DFT results

trigonal PbSi5Ge6 in P3m1, #156, -1% strain applied along the [0001] axis by AM05 -> atomic volume 22.9 Å³ per atom
tetragonal Pb2HfTiO6 in P4/mmm, #123, P = 6 GPa by DFT-PBEsol -> atomic volume 12.6 Å³ per atom
monoclinic W2SSe3 in P2_1/m, #11 by rev-vdW-DF2 -> atomic volume 20.0 Å³ per atom
orthorhombic Pd4GeSi3 in Cmc2_1, #36 by AM05 -> atomic volume 14.8 Å³ per atom
orthorhombic Sr2LaNbO6 in Pmm2, #25, (001) in-plane biaxial strain of -3% by DFT-PBEsol -> atomic volume 16.7 Å³ per atom
Cs2AgYCl6 in Fm-3m by DFT-PBEsol -> atomic volume 29.5 Å³ per atom
InGa2As2Sb in Imm2, +2% biaxial strain in the (001) plane by DFT-r2SCAN -> atomic volume 27.1 Å³ per atom
Ga2SiTe in P3m1, +2% biaxial strain in the (0001) plane by r2SCAN+rVV10 -> atomic volume 26.4 Å³ per atom
rhombohedral ZrTi4N5 in R-3m, #166 by DFT-PBEsol -> atomic volume 9.8 Å³ per atom
defect chalcopyrite CdIn2Te4 in I-4, #82 by DFT-PBEsol -> atomic volume 34.5 Å³ per atom; vs observed: volume 34.10 Å³/atom (diffraction)
trigonal Ga2AlAs3 in P3m1, #156 by PET-OMAD-S (machine-learned potential) -> atomic volume 22.8 Å³ per atom
MoSi2-type FeAl2 by WC -> atomic volume 12.6 Å³ per atom